Computed values

Crystal, Space group, System, Functional, Remark, Result, expt.
6H-SiC, P63mc, -0.5% uniaxial strain along [11-20], DFT (PBE), -, lattice constant a 3.093 Å; lattice constant c 15.19 Å; density 3.183 g/cm³; mean distance to the nearest neighbour 1.891 Å; shortest distance from Si to its first shell of neighbours 1.890 Å; longest distance from Si to its first shell of neighbours 1.903 Å, "unstrained SiC (6H, P63mc): a = 3.082, c = 15.118 Å (298 K); unstrained SiC (α (6H), P63mc): density = 3.2 g/cm³"
ordered In0.5Al0.5Sb, "P3m1, no. 156", -, CHGNet 0.3.0 (machine-learned potential), -, bulk modulus 30 GPa, -
FePI, Pmn21, -2% uniaxial strain along [010], GW (G0W0 from PBE), -, calculated band gap 0.66 eV, -
InGaAl2P4, "Cm, no. 8", -, PET-OMat-S (machine-learned potential), -, volume 22.1 Å³ per atom, -
SiGe, R-3m, +1.5% uniaxial strain along [0001], DFT-LDA, -, "energy relative to the unstrained cell 2.367 meV/atom; uniaxial stress, positive in tension 2.439 GPa", -
Zr3TiSiAl3, "Pm, no. 6", -, DFT (PBEsol), -, calculated band gap 0.00 eV, -
CaSrHf2O6, "Amm2, no. 38", -, DFT (PBEsol), doubtful: it includes the strain energy of another functional's geometry, formation energy -3.32 eV per atom, -
RuCuAl4, "P4/nmm, no. 129", -2% biaxial strain in the (001) plane, r2SCAN meta-GGA, -, "density of states within about 0.4 eV of the Fermi level 0.396 states/eV per atom; mean in-plane stress, positive in tension -2.725 GPa", -
BaSrNBr, "R3m, no. 160", +2.4% uniaxial strain along [0001], DFT (PBEsol), -, mean transverse strain -0.588 %, -
ordered Ge0.2Si0.8C, "P3m1, no. 156", +0.5% biaxial strain in the (0001) plane, DFT (PBEsol), -, mean electron effective mass 0.34 electron masses, -
Li2Pt4BiAsO8, P4mm, -, SevenNet-0 (machine-learned potential), -, lowest optical phonon at the zone centre (negative if imaginary) 54.01 cm⁻¹, -
LuRu2Si2, "I4/mmm, no. 139", -, DFT (PBEsol), -, volume 15.9 Å³ per atom, volume = 16.06 Å³/atom (diffraction)